MgHf2O5 (Cmcm)
functional: PET-OMat-S+D3(BJ) (machine-learned potential)
volume per atom: 13.2 Å^3/atom

Sc2CuAl (P4/mmm)
functional: PBEsol
volume per atom: 17.8 Å^3/atom

SrZnO2 (R-3m)
functional: r2SCAN
volume per atom: 18.8 Å^3/atom
measured: SrZnO2 (Pnma): volume = 13.90 Å³/atom (diffraction)

Hf2CdC (R3m, No. 160)
functional: HSE06
volume per atom: 17.8 Å^3/atom

SrHfF6 (R-3m, No. 166)
functional: PBEsol
volume per atom: 14.0 Å^3/atom
measured: SrHfF6 (P21/c): volume = 15.94 Å³/atom (293 K, diffraction)

SrLa2SnO6 (R-3, No. 148), -1.5% uniaxial strain along [11-20]
functional: PBEsol
volume per atom: 15.4 Å^3/atom

α-stannous oxide (P4/nmm, No. 129)
functional: rVV10
volume per atom: 18.7 Å^3/atom
measured: volume = 17.46 Å³/atom (diffraction)

chalcopyrite cadmium silicon diphosphide
functional: r2SCAN
volume per atom: 21.2 Å^3/atom

TaBTe (R-3m, No. 166)
functional: BEEF-vdW
volume per atom: 17.4 Å^3/atom

Ba2AgCuTe2F2 (P-4m2)
functional: SevenNet-l3i5 (machine-learned potential)
volume per atom: 24.7 Å^3/atom

spinel cadmium indium oxide (Fd-3m, No. 227), -1% biaxial strain in the (110) plane
functional: vdW-DF-cx
volume per atom: 14.1 Å^3/atom
measured: unstrained CdIn2O4 (Fd-3m): volume = 13.75 Å³/atom (diffraction)

indium orthoniobate (InNbO4) (I-4m2, No. 119)
functional: AM05
volume per atom: 14.2 Å^3/atom
measured: InNbO4 (P2/c): volume = 11.96 Å³/atom (diffraction)

PtIrAl2 (I-4m2, No. 119)
functional: vdW-DF
volume per atom: 15.1 Å^3/atom

Cd3HgTl4Cl4 (I-42m, No. 121)
functional: HSE06
volume per atom: 31.5 Å^3/atom

BeAg2GeSe4 (I-4, No. 82)
functional: r2SCAN+rVV10
volume per atom: 22.6 Å^3/atom

PbMgSeTe (R3m, No. 160)
functional: PET-OMAD-S (machine-learned potential)
volume per atom: 26.9 Å^3/atom